With DFT-r2SCAN, we obtain for YMg3Pd4 (P4/mmm) a V/N of 17.3 Å^3/atom.

Calculations on In2Rh7Ba3 (R-3m) with DFT-r2SCAN yield a V/N of 20.3 Å^3/atom.

Calculations on In6Pt10Pd (C2/m) with DFT-r2SCAN yield a V/N of 17.3 Å^3/atom.

Calculations on Bi2LiCsSe4 (Cmcm) with r2SCAN+rVV10 yield a V/N of 29.2 Å^3/atom.

With DFT-r2SCAN, we obtain for Cr4PuSe8 (R-3m) a V/N of 23.1 Å^3/atom.

With DFT-r2SCAN, we obtain for AlIr2YB (Cmcm) a V/N of 16.2 Å^3/atom.

Calculations on InZnCl3 (P1) with r2SCAN+rVV10 yield a V/N of 26.4 Å^3/atom.

Calculations on KPbVBr6 (P-31c) with r2SCAN+U+rVV10 yield a V/N of 33.6 Å^3/atom.

Calculations on CaSnO2S (P4mm) with DFT-r2SCAN yield a V/N of 17.1 Å^3/atom.

With DFT-r2SCAN, we obtain for FeCrZr (Amm2) a V/N of 15.7 Å^3/atom.

With r2SCAN+rVV10, we obtain for C4H12I4PtS2 (P21/c) a V/N of 15.1 Å^3/atom. In the lab, it shows a volume of 16.09 Å³/atom (293 K, diffraction).

Calculations on Pd2Ni2Hf3As4 (Pm) with DFT-r2SCAN yield a V/N of 17.0 Å^3/atom.

Calculations on AmCu2NaF8 (I422) with DFT-r2SCAN yield a V/N of 12.8 Å^3/atom.

With r2SCAN+rVV10, we obtain for LaCsSiS4 (P21/m) a V/N of 27.7 Å^3/atom.

Calculations on CrO(PO4) (P-1) with r2SCAN+U yield a V/N of 11.8 Å^3/atom.

With DFT-r2SCAN, we obtain for InPtRh (P63/mmc) a V/N of 16.2 Å^3/atom.

Calculations on AuPdFe (C2/m) with DFT-r2SCAN yield a V/N of 15.2 Å^3/atom.

Calculations on NiTlP3O9 (R3) with r2SCAN+U yield a V/N of 15.3 Å^3/atom.

Calculations on In5KSe8 (C2/m) with r2SCAN+rVV10 yield a V/N of 27.0 Å^3/atom.

With DFT-r2SCAN, we obtain for Am3AlFeS7 (P63) a V/N of 21.8 Å^3/atom.

With DFT-r2SCAN, we obtain for WVN (P4/nmm) a V/N of 11.1 Å^3/atom.

Calculations on ZrUNaSe4 (Imma) with r2SCAN+rVV10 yield a V/N of 28.5 Å^3/atom.

Calculations on PuCaLi2S4 (I-4m2) with DFT-r2SCAN yield a V/N of 20.9 Å^3/atom.

Calculations on La2CePt3Sn3 (Amm2) with DFT-r2SCAN yield a V/N of 23.7 Å^3/atom.

With r2SCAN+rVV10, we obtain for OsTl4O5 (I4) a V/N of 18.8 Å^3/atom.

Calculations on C12H12BiCl3N2 (P-1) with r2SCAN+rVV10 yield a V/N of 12.1 Å^3/atom.

With DFT-r2SCAN, we obtain for SnMgLa (I4/mmm) a V/N of 29.0 Å^3/atom.

Calculations on C16H8F6O2 (P21/c) with r2SCAN+rVV10 yield a V/N of 10.1 Å^3/atom.

With DFT-r2SCAN, we obtain for Na2AgP4O12 (C2/c) a V/N of 13.7 Å^3/atom.

With r2SCAN+rVV10, we obtain for CdKSbBr6 (P312) a V/N of 34.4 Å^3/atom.

Calculations on BaZnGa (Imm2) with DFT-r2SCAN yield a V/N of 26.3 Å^3/atom.

Calculations on ZnAgSr (C2/m) with DFT-r2SCAN yield a V/N of 24.6 Å^3/atom.